{"formula": "YNbO4", "sg": "P2/c", "case": "neutral H at an interstitial site (H_i), 24-site supercell, all Δμ = 0 relative to the elemental phases", "xc": "r2SCAN+rVV10", "remark": "doubtful: it includes the strain energy of another functional's geometry", "formation energy E_f [eV]": 1.87}
{"formula": "Sn4S3Se4Te", "sg": "P3m1", "case": "As dopant on a S site (As_S) (site 2 of 3), with 16.7% arsenic", "xc": "rev-vdW-DF2", "remark": "doubtful: this method may have relaxed the cell to another structure than the given one", "density of states within about 0.4 eV of the Fermi energy [states/eV per atom]": 0.277}
{"formula": "SbAs", "sg": "R3m", "xc": "DFT (r2SCAN)", "lattice constant a [Å]": 4.068, "c-axis lattice parameter [Å]": 11.09, "experiment": "a = 4.066, c = 10.889 Å (single crystal, 295 K, single-crystal X-ray diffraction)"}
{"formula": "HfTiSi4", "sg": "F222", "xc": "DFT-PBEsol", "E_f [eV per atom]": -0.61}